crystal & symmetry & system & theory & remark & result & measured \\
\hline
wurtzite BeO & No. 186 & - & vdW-DF3-opt2 & - & lattice parameter a 2.701 Å; lattice constant c 4.389 Å & a = 2.698 Å \\
SmBiW2O9 & No. 62 & structure from r2SCAN relaxation & PBE0 & 4f levels left out & calculated E_g (direct) 5.24 eV & - \\
TiRh & P4/mmm & - & r²SCAN+rVV10 & - & atomic volume 14.6 Å³ per atom & volume 14.60 Å³/atom (diffraction) \\
rock-salt NaF & - & - & BLYP & - & compression modulus 44 GPa & bulk modulus 46.5 GPa (rocksalt, 293 K) \\
NaTl-type LiIn & - & - & r²SCANh & - & compression modulus 42 GPa & bulk modulus 47 GPa \\
C15 ZrMo2 & No. 227 & - & vdW-DF3-opt2 & - & lattice parameter a 7.563 Å & a = 7.58 Å (C15) \\
2H-WSe2 & No. 194 & using the r2SCAN-rVV10 relaxed structure & LAK & - & calculated E_g (direct) 1.68 eV & smallest direct gap 1.62 eV (300 K, piezoreflectance) \\
rutile GeO2 & - & - & vdW-DF2 & - & compression modulus 171 GPa & bulk modulus 258 GPa (argutite, isothermal) \\
EuSe2 & No. 140 & - & HSEsol & - & net spin moment 2.33 μB per atom & saturation moment per atom 2.333 μB (tetragonal, single crystal, in a saturating field, 2 K, isothermal magnetisation) \\
ilmenite CoTiO3 & - & - & r²SCAN+D3 & the highest of several in any direction; with HSE06's ε∞ & wavenumber of the LO mode at the zone centre 782 cm⁻¹ & - \\
hexagonal HoMnO3 & No. 185 & - & r2SCAN & - & lattice parameter a 6.081 Å; lattice constant c 11.406 Å & a = 6.134, c = 11.406 Å (hexagonal, polycrystal, 298 K, X-ray diffraction) \\
CdCl2-type NiI2 & R-3m & - & r²SCANh & - & spin moment at the Ni site 1.51 μ_B & ordered moment 1.6 μB (for Ni, 4.2 K, neutron diffraction) \\
Rh2FeSn & I4/mmm & - & r2SCAN & - & atomic volume 14.9 Å³ per atom & - \\
PrAs & Fm-3m & - & OFR2 & - & atomic volume 27.4 Å³ per atom & volume 26.96 Å³/atom (diffraction) \\
MnPSe3 & No. 148 & - & r2SCAN & - & lattice parameter a 6.387 Å; lattice constant c 20.963 Å & a = 6.38 Å \\
BiSbTeSe2 & No. 160 & - & r²SCAN0 & - & formation enthalpy -0.29 eV per atom & - \\
scheelite-type PbMoO4 & - & - & optB86b-vdW & - & stiffness matrix element C33 95.4 GPa; stiffness matrix element C44 27.0 GPa; stiffness matrix element C66 40.6 GPa & C33 91.7 GPa (experiment of Coquin 1971), C44 26.4 GPa (experiment of Gabrielyan 1975), C66 35.4 GPa (single crystal, 293 K) \\
K3Ta2AsS11 & No. 9 & - & r²SCAN+rVV10 & - & lattice parameter a 14.313 Å; unit-cell edge length b 12.402 Å; lattice constant c 9.487 Å; β 100.33 degrees & - \\
Zn3P2S8 & No. 118 & - & PBEsol & - & lattice parameter a 7.727 Å; lattice constant c 9.040 Å & a = 7.823, c = 9.053 Å (diffraction) \\
ScSI & No. 59 & - & optB86b-vdW & - & atomic volume 29.1 Å³ per atom & - \\
B1 YbAs & - & - & revPBE+D3 & - & stiffness matrix element C33 179 GPa; stiffness matrix element C44 16.4 GPa; stiffness matrix element C66 16.4 GPa & C44 47 GPa (NaCl structure, single crystal, Brillouin scattering) \\
half-Heusler MnIrSn & - & - & r²SCAN0 & - & formation enthalpy -0.43 eV per atom & - \\
Eu & No. 229 & - & r²SCAN+D3 & - & compression modulus 16 GPa & Eu (bcc, Im-3m): bulk modulus 8.3 GPa (300 K) \\
MnGeO3 & No. 61 & - & HSE06 & - & lattice parameter a 5.491 Å; unit-cell edge length b 19.317 Å; lattice constant c 9.329 Å & a = 5.477, b = 19.267, c = 9.248 Å (diffraction, on the paper's own axes) \\